Calculated properties

## KNa2LaI6 in R3
GGA-PBEsol results
elastic constant C33: 16.66 GPa
elastic constant C44: 4.76 GPa
VRH Poisson's ratio: 0.361
longitudinal wave speed c_L in a polycrystal: 2.106 km/s
transverse acoustic velocity v_T in polycrystalline form: 0.982 km/s
elastic-constant Debye temperature T_D: 94.66 K

## AlCu in #191, +2.4% strain along [1-100], no Poisson relaxation
GGA-PBEsol results
lowest optical-branch frequency at the BZ center (negative for an imaginary mode): 83.55 1/cm

## WCo3Al2 in #123
PET-OMat-S (machine-learned potential) results
elastic constant C44: 159.2 GPa
VRH Poisson's ratio: 0.252
longitudinal wave speed c_L in a polycrystal: 6.194 km/s
transverse acoustic velocity v_T in polycrystalline form: 3.567 km/s
elastic-constant Debye temperature T_D: 513.9 K

## Sc2SiGeSe6 in #146, -4.5% (0001) biaxial strain
r2SCAN+D3(BJ) results
remark: without LO-TO splitting
ω_max(Γ): 473 1/cm

## TiTaCo2Si2 in #38, -3.6% (010) biaxial strain
MS1 results
N(E) within ~0.2 eV of E_F: 0.770 states/eV per atom
strain energy: 14.37 meV atom⁻¹
mean biaxial stress (tension positive): -4.043 GPa

## KNa2BN2 in I4/mmm
HSE results
unit cell dimension a: 4.215 Å
c-axis lattice parameter: 10.33 Å
crystallographic density D_x: 2.242 g/cc
mean nearest-neighbour distance: 1.983 Å
measured: a = 4.236, c = 10.301 Å (X-ray powder diffraction)

## selenium in #152, under +2.25% shear between [11-20] and [0001]
rev-vdW-DF2 results
strain energy: 1.342 meV atom⁻¹
σ_shear: 0.763 GPa

## NbNi in #129
HISS results
N(E) within ~0.2 eV of E_F: 0.433 states/eV per atom
⟨v_F⟩: 5.263 10⁵ m/s
shear modulus (VRH average): 84.23 GPa
modulus of elasticity (Hill average): 224.4 GPa
elastic constant C11: 302.0 GPa
elastic constant C12: 194.5 GPa
measured: NbNi (amorphous): Young's modulus = 129.4 GPa